First-principles data

1. Mg1 Mo2 O7 (space group P2_1, No. 4): DD-r2SCANH with spin-orbit coupling computed band gap 7.3 eV
2. Gd5 O12 Sc3 (space group P1, No. 1): HSE06 computed band gap 5.9 eV
3. Au3 Pb1 Rb1 Si2 Te6 (space group P312, No. 149): G0W0 with spin-orbit coupling computed band gap 1.7 eV
4. In1 Na1 Sb2 (space group P-42_1m, No. 113): r2SCAN+rVV10 computed band gap 0.5 eV
5. pyrite-type SiO2: r2SCAN0 computed band gap 8.3 eV; vs experimental value: SiO2 (quartz, P3121): band gap = 9.0 eV (approximate)
6. C1 Mg1 N3 Sc1 (space group R3m, No. 160): DD-r2SCANH computed band gap 4.5 eV
7. B4 Hf3 O12 (space group I-43d, No. 220): HSE06 computed band gap 6.7 eV
8. Ga1 S1 (space group R3m, No. 160): HSE06+D3 computed band gap 2.2 eV; vs experimental value: Ga1 S1 (3-layer polytype, R3m): band gap = 2.53 eV (nanostructure, optical)
9. alpha-BeSO4: r2SCAN+rVV10 computed band gap 7.9 eV
10. Na3 O18 Sb3 Te2 W1 (space group P321, No. 150): HSE06 computed band gap 4.2 eV
11. Se2 Si1 Y3 (space group I4/mmm, No. 139): PBEsol computed band gap 0.0 eV
12. Ba1 Ir1 P1 (space group P2_13, No. 198): r2SCAN+rVV10 computed band gap 0.0 eV
13. Al6 As4 Ga3 Sb5 (space group C2, No. 5): HSE06 computed band gap 1.7 eV
14. Ge1 Se2 (space group Ibam, No. 72): HSE06+D3 computed band gap 1.6 eV; vs experimental value: Ge1 Se2 (amorphous): optical gap = 2.1 eV (298 K)
15. Be2 O4 Si1 (space group Pnma, No. 62): HSE06 computed band gap 8.1 eV; vs experimental value: Be2 O4 Si1 (R-3): band gap = 8.5 eV (single crystal, 300 K, estimate from VUV reflection and luminescence excitation spectra)
16. Al1 Ge1 H4 N1 O4 (space group Pna2_1, No. 33): G0W0 with spin-orbit coupling computed band gap 7.4 eV